Simulation summary

r2SCAN predicts that ReBa₂H₇ (space group Cm) has a static dielectric constant ε_0 of 11.1.

r2SCAN predicts that B3 BeSe (at 20 GPa) has a relative permittivity ε_r (electronic contribution, averaged over directions) of 5.858, a static refractive index n(0) averaged over directions of 2.420 and a n_e − n_o of 0.000. In the lab, BeSe (F-43m) at ambient pressure shows an electronic permittivity of 6.1.

BEEF-vdW gives Sc₂YLaSb₂ (space group Imma) an E_form of -0.83 eV/atom.

Tersoff (force field) gives Si₅C (space group P3m1) a lowest optical-branch frequency at the BZ center (negative for an imaginary mode) of 128.2 cm-1.

PBEsol predicts that BaZn (space group R-3m) has a basal-plane ρ_e-ph at room temperature of 32.42 μΩ cm, a phonon-limited electrical resistivity ρ_c at room temperature of 93.41 μΩ cm, an electron-phonon coupling parameter of 0.258 and a 300 K electron mean free path of 8.219 nm.

HSE06 gives IrRu₅CrTi (space group Amm2) a lowest optical-branch frequency at the BZ center (negative for an imaginary mode) of 99.35 cm-1.

r2SCAN predicts that Zr₃ScC (space group Pm3̄m) (on the lattice of ScZr3O) has a polarization-averaged intraband plasma energy of 3.927 eV and a (ρλ)_avg over directions of 11.38 10⁻¹⁶ Ω m².

r2SCAN gives ZnCsAs (space group C2/m) (at 4 GPa) a static dielectric constant ε_0 of 9.8.

r2SCAN gives ordered In₀.₅Al₀.₅P (space group P3m1) (+3% biaxial strain in the (0001) plane) a mean atomic volume of 24.1 Å3/atom.

HSE06 predicts that Mo2PtNi (space group Cmmm) has a DOS within ~0.2 eV of E_F of 0.613 states/eV per atom and an average electron speed at the Fermi level of 4.885 10⁵ m/s.

PBEsol gives Ga₂IrLi (space group Fm3̄m) a bulk modulus of 140 GPa.

rSCAN gives RhPt₃ (space group Cmmm) a DOS within ~0.2 eV of E_F of 1.791 states/eV per atom and an average electron speed at the Fermi level of 3.350 10⁵ m/s.

r2SCAN gives ordered HfTa₁.₅Nb₀.₅C₃ (space group P3̄m1) a mean atomic volume of 11.5 Å3/atom.

PET-OMat-S (machine-learned potential) gives AuPt (space group P-6m2) a mean atomic volume of 20.5 Å3/atom.

r²SCAN+D3(BJ) gives CuRuIrTi (space group Pmmm) a DOS within ~0.2 eV of E_F of 0.930 states/eV per atom, an average electron speed at the Fermi level of 3.307 10⁵ m/s, a polarization-averaged intraband plasma energy of 5.408 eV and a (ρλ)_avg over directions of 7.720 10⁻¹⁶ Ω m².

vdW-DF2 predicts that WNiO₄ (space group P2/c) (+3% biaxial strain in the (100) plane, other dimensions held) (remark: not the ground state) has a maximum atom-resolved spin moment of 1.589 μ_B, a ΔE vs. the undeformed cell of 20.05 meV per atom and an average of the two in-plane principal stresses (tension taken as positive) of 9.014 GPa. Measurements on unstrained WNiO4 (P2/c) find an ordered moment of 2.25 μB (single crystal, for Ni, single-crystal neutron diffraction).